DFT results

In$_{3}$Ru (P4$_{2}$/mnm, #136), -1.2% biaxial strain parallel to (110) by r2SCAN => lattice parameter a 7.010 Å, c-axis lattice parameter 7.210 Å, density ρ 8.354 g/cm³, avg. NN distance r$_{NN}$ 2.658 Å, shortest In nearest-neighbour distance 2.630 Å, maximum first-shell In–neighbour separation r$_{max}$ 2.769 Å; vs observed: unstrained In3Ru (P42/mnm): a = 7.003, c = 7.247 Å (diffraction)
B$_{7}$N$_{5}$P$_{2}$ (I$\bar{4}$m2, #119) by r2SCAN => lattice parameter a 2.749 Å, c-axis lattice parameter 27.37 Å, density ρ 3.333 g/cm³, avg. NN distance r$_{NN}$ 1.659 Å
Sc$_{2}$MgB$_{6}$ (P6/mmm, #191) by r2SCAN => lattice parameter a 5.405 Å, c-axis lattice parameter 3.518 Å, density ρ 3.341 g/cm³, avg. NN distance r$_{NN}$ 2.029 Å
Sc$_{2}$Te (I4/mmm, #139), +1.5% biaxial strain parallel to (001) by r2SCAN => lattice parameter a 4.172 Å, c-axis lattice parameter 15.90 Å, density ρ 5.221 g/cm³, avg. NN distance r$_{NN}$ 2.936 Å, shortest Sc nearest-neighbour distance 2.928 Å, maximum first-shell Sc–neighbour separation r$_{max}$ 3.030 Å
Fe$_{2}$BaP$_{2}$ (I4/mmm, #139) by PBEsol => lattice parameter a 3.774 Å, c-axis lattice parameter 12.07 Å, density ρ 6.006 g/cm³, avg. NN distance r$_{NN}$ 2.402 Å, mean separation ⟨d⟩ between barium and its 22 closest neighbors 3.551 Å; vs observed: a = 3.84, c = 12.442 Å (diffraction)
BeMgCd2Te4 (P-42m), -0.8% biaxial strain in the (001) plane by r2SCAN => lattice parameter a 6.272 Å, c-axis lattice parameter 6.335 Å, density ρ 5.120 g/cm³, avg. NN distance r$_{NN}$ 2.612 Å, shortest Te nearest-neighbour distance 2.492 Å, maximum first-shell Te–neighbour separation r$_{max}$ 2.826 Å
Ta$_{2}$La$_{5}$O$_{12}$ (C2/m, #12) by r2SCAN => lattice parameter a 13.01 Å, b lattice parameter 6.097 Å, c-axis lattice parameter 7.835 Å, density ρ 6.989 g/cm³, avg. NN distance r$_{NN}$ 2.203 Å, interaxial angle β in the conventional cell 107.3 deg
Pb$_{2}$NaKBr$_{6}$ (R3, #146) by r2SCAN => lattice parameter a 7.791 Å, c-axis lattice parameter 20.59 Å, density ρ 4.399 g/cm³, avg. NN distance r$_{NN}$ 3.030 Å, shortest Pb nearest-neighbour distance 3.013 Å, maximum first-shell Pb–neighbour separation r$_{max}$ 3.060 Å